When Zr3O [R-3c, rhombohedral] is calculated with r2SCAN meta-GGA, the volume is 18.0 Å³ per atom. In experiments on Zr3O (R-3c), the volume is 17.83 Å³/atom (diffraction). We ran PBE0-1/3 on ScYLi2I8 [C2/m, monoclinic] and found that its computed band gap is 4.16 eV. When InCu [P63/mmc] (at 5 GPa) is calculated with HSE06 hybrid DFT (remark: without LO-TO splitting), the highest zone-center phonon is 263 cm⁻¹. When BiInAu [P63mc, hexagonal] is calculated with AM05, the volume is 26.1 Å³ per atom. We ran rev-vdW-DF2 on Cu2Mg2Ba [I4/mmm, tetragonal] and found that its computed band gap is 0.00 eV. When SnCd2GeP4 [I-4, tetragonal] is calculated with OFR2, the hole mass (harmonic mean over directions) is 0.159 m_e. We ran PBEsol+DMFT on HfNb3CN3 [Amm2] and found that its largest lasting moment of a d shell in the paramagnet is 0.070 μB, its largest instantaneous moment of a d shell is 1.624 μB and its mass enhancement of the quasiparticles is 1.078. We ran r2SCANh+SOC on Sr3AsSb [Pmmn, orthorhombic] and found that its computed smallest direct gap is 1.595 eV. We ran HSE06 hybrid DFT on Be2HgCd2Se5 [R3m, rhombohedral] and found that its density is 5.789 g/cm³, its mean distance to the nearest neighbour is 2.402 Å, its lattice constant a is 4.036 Å, its lattice constant c is 51.13 Å and its mean distance from the Se site to its first shell of neighbours is 2.468 Å. We ran HSE06 hybrid DFT on ordered Si0.5Ge0.5O2 [P1, triclinic] and found that its lattice constant a is 5.015 Å, its lattice constant b is 7.488 Å, its lattice constant c is 7.545 Å, its density is 3.334 g/cm³, its mean distance to the nearest neighbour is 1.649 Å and its shortest distance from Ge to its first shell of neighbours is 1.726 Å. We ran PET-OMat-S (machine-learned potential) on Mg2NF [I41/amd] (+1% biaxial strain in the (110) plane) and found that its energy relative to the unstrained cell is 1.645 meV/atom and its mean in-plane stress, positive in tension is 2.307 GPa. We ran OFR2 on PtNi3Ta6 [Amm2, orthorhombic] (remark: doubtful: it includes the strain energy of another functional's geometry) and found that its formation energy is -0.25 eV per atom. We ran DFT (PBEsol) on PbCd4Se5 [Imm2] and found that its hole mass (harmonic mean over directions) is 2.316 m_e. When Ti6O [P-31m] (+2.4% uniaxial strain along [0001]) is calculated with r2SCAN+rVV10, the density of states within about 0.2 eV of the Fermi level is 0.727 states/eV per atom, the energy relative to the unstrained cell is 6.772 meV/atom and the uniaxial stress, positive in tension is 5.811 GPa. When Zn3CdMg2S6 [P3m1, trigonal] is calculated with BLYP, the volume is 23.5 Å³ per atom. When YLiS2 [R-3m, rhombohedral] is calculated with DFT-LDA, the volume is 19.0 Å³ per atom.